DFT results

chalcopyrite-type CuPN2, Ge replacing N, 1/16 substitution / HSE06 hybrid DFT / calculated widest DOS gap near the Fermi level E_F 1.270 eV / calculated occupied-unoccupied gap 0.000 eV
Cd5HgS3Se3 [P3m1] / r2SCAN+rVV10 / calculated widest DOS gap near the Fermi level E_F 0.557 eV / calculated occupied-unoccupied gap 0.557 eV
wurtzite GaP [P63mc], Se substituting for Ga, 6.25% Se / DFT (PBEsol) / calculated widest DOS gap near the Fermi level E_F 0.467 eV / calculated occupied-unoccupied gap 0.016 eV [measured: GaP (P63mc): band gap = 2.19 eV (nanostructure, film, 10 K, photoluminescence excitation)]
Mg2Cd2S3Se [R3m] / DD-RSH-CAM / calculated widest DOS gap near the Fermi level E_F 2.909 eV / calculated occupied-unoccupied gap 2.909 eV
Si [C2/m] / optB88-vdW / calculated widest DOS gap near the Fermi level E_F 0.709 eV / calculated occupied-unoccupied gap 0.709 eV [measured: Si (Fd-3m): band gap = 1.1 eV (bulk)]
K2CN2 [C2/m], Sr replacing K, 1/14 substitution / HSE06 hybrid DFT (remark: doubtful: the cell isn't fully relaxed) / calculated widest DOS gap near the Fermi level E_F 3.865 eV / calculated occupied-unoccupied gap 0.000 eV
GeSi7 [Pmn21], P replacing Ge, 1/4 substitution / GFN1-xTB (tight binding) / calculated widest DOS gap near the Fermi level E_F 0.463 eV / calculated occupied-unoccupied gap 0.000 eV
SnSi7Ge8 [P-42m] / HSE06 hybrid DFT / calculated widest DOS gap near the Fermi level E_F 1.036 eV / calculated occupied-unoccupied gap 1.036 eV